Computed values

- rhombohedral AlGa6N3P4 (space group No. 160): r2SCAN+rVV10 computed gap between filled and empty levels 0.000 eV
- Ti3Rh2In3 (space group P-62m), neutral In vacancy, 24-atom cell: DFT-HSE06 density of states within about 0.4 eV of the Fermi level 0.449 states/eV per atom
- orthorhombic Co2MoTi3Si3 (space group No. 38): DFT (LDA) density of states within about 0.4 eV of the Fermi level 0.590 states/eV per atom
- cubic AgHf2S4 (space group No. 227): PET-MAD-S 1.6 (machine-learned potential) bulk modulus 88 GPa
- cubic InAgAuY (space group No. 216): r2SCAN+rVV10 computed band gap 0.0 eV
- TiAl3-type Pd3Ta, Mo substitutional on Pd (MoPd) (site 1 of 2), 1/27 substitution: OFR2 density of states within about 0.4 eV of the Fermi level 0.480 states/eV per atom
- monoclinic GaIn5P4Sb2 (space group No. 8): DFT-r2SCAN lattice constant a 15.91 Å, lattice constant b 4.249 Å, lattice constant c 10.20 Å
- beta-TaNO, Hf substitutional on Ta (HfTa), 1/8 substitution: vdW-DF3-opt2 (remark: doubtful: it includes the strain energy of another functional's geometry) substitution energy 0.0 eV
- tetragonal ScGdGe(100) surface (space group No. 139), 4.2 Å thick: DFT-HSE06 work function 3.1 eV
- chalcopyrite copper gallium ditelluride, Bi substitutional on Ga (BiGa), 1/8 substitution: DFT-r2SCAN computed widest gap near the Fermi level 0.525 eV, computed gap between filled and empty levels 0.525 eV; vs measured: undoped CuGaTe2 (chalcopyrite, I-42d): band gap 1.18 eV
- orthorhombic Ni4Fe3 (space group No. 71): DFT-PBEsol bulk modulus 213 GPa
- orthorhombic AlIn2P3 (space group No. 36): DFT-r2SCAN formation energy -0.5 eV/atom
- monoclinic CrV4Ti (space group No. 12): DFT-PBEsol volume 13 Å³/atom
- orthorhombic FeMnGe (space group No. 62): DFT-PBEsol formation energy -0.1 eV/atom
- tetragonal Co4FeSb4 (space group No. 87): DFT-PBEsol net magnetic moment 0.4 μB/atom
- Ba2CaAu (space group P4mm), La substituting for Ba (9-fold site), 1 in 16: r2SCAN+SOC density of states within about 0.4 eV of the Fermi level 0.972 states/eV per atom
- CoNi (space group I41/amd), Pt substituting for Co, 1 in 16: DFT-r2SCAN substitution energy -0.2 eV
- monoclinic CrNb2Ti8Sb5 (space group No. 5), Sn substitutional on Sb (SnSb) (next to 2 Nb and 8 Ti), 1/10 substitution: HSE12 density of states within about 0.4 eV of the Fermi level 0.501 states/eV per atom
- tetragonal In3SbSe2 (space group No. 139), neutral Se antisite on the Sb site (SeSb), simulation box of 30 atoms: MS-PBEl density of states within about 0.4 eV of the Fermi level 0.314 states/eV per atom
- tetragonal La2CaO2(101) surface (space group No. 139), 12.0 Å thick: HSE12 computed band gap 0.0 eV
- hexagonal W2NbZrN4(11-20) surface (space group No. 187), 4.4 Å thick: vdW-DF-cx (remark: doubtful: it includes the strain energy of another functional's geometry) surface energy 2.5 J/m2
- ZrSnS2Se2 (space group C2/m), Te substituting for Se (next to 1 Sn and 2 Zr), 1 in 8: HSE06+D3(BJ) computed gap between filled and empty levels 0.075 eV
- monoclinic BiAg5Te6 (space group No. 12), neutral interstitial Te (Te_{i}), 36-atom cell, chemical potentials of the pure elements: DFT-r2SCAN (remark: doubtful) formation energy 0.8 eV
- rhombohedral AgPd2Sc4(0001) surface (space group No. 166), 22.2 Å thick: DFT-r2SCAN surface energy 1.1 J/m2
- monoclinic KAs2(010) surface (space group No. 12), 10.9 Å thick: DFT-HSE06 mean distance to the nearest neighbour 2.675 Å, distance between the film's outermost nuclei 10.14 Å, shortest distance between two atoms 2.277 Å
- tetragonal Sn2V5Ti (space group No. 115), Hf substitutional on Ti (Hf_{Ti}), 1/4 substitution: DFT-PBEsol substitution energy 0.5 eV
- Zr2ScN3, slab cut parallel to the (10-10) plane, parent-cubic {211} orientation, thickness of about 11 Å, with replacement of the outermost nitrogen by oxygen: DFT-r2SCAN density of states within about 0.2 eV of the Fermi level 0.343 states/eV per atom
- powellite (calcium molybdenum oxide): DFT-HSE06 volume 13 Å³/atom; vs measured: volume 12.98 Å³/atom (diffraction)
- Au4SiO4 (space group P42/n): DFT-r2SCAN elastic constant C44 19.56 GPa, Poisson's ratio (Hill average) 0.419, longitudinal speed of sound in a polycrystal 3.184 km/s, transverse speed of sound in a polycrystal 1.187 km/s, elastic Debye temperature 163.2 K
- orthorhombic ordered In0.875Ga0.125Sb (space group No. 25): DFT-HSE06 computed widest gap near the Fermi level 0.204 eV, computed gap between filled and empty levels 0.204 eV
- tetragonal PdPtFeV(100) surface (space group No. 119), 5.6 Å thick: DFT-r2SCAN (remark: doubtful) net magnetic moment 1.2 μB/atom
- monoclinic Ca4SrBaP4 (space group No. 12): B3LYP computed band gap 2.8 eV